At the HSE06+D3(BJ) level, S8Sn2TaZr (P2/m) (with the lattice vectors of ZrTaSn2Se8) shows a DOS near E_F (about ±0.4 eV) of 0.149 states/eV per atom.
According to rev-vdW-DF2, NbSe6Te2Zr3 (P3m1) has a DOS near E_F (about ±0.4 eV) of 0.602 states/eV per atom.
At the PBEsol+SOC level, Pb3U (P4/mmm) shows a DOS near E_F (about ±0.4 eV) of 1.543 states/eV per atom, a largest on-site spin moment of 1.875 μ_B and a largest absolute orbital contribution to an atom's magnetic moment of 2.959 μ_B. Measurements on Pb3U (Pm-3m) find an ordered moment of 1.7 μB (for U, roughly).
According to WC, MgCd2Sc6Pb3 (C2/m) has a DOS near E_F (about ±0.4 eV) of 0.995 states/eV per atom.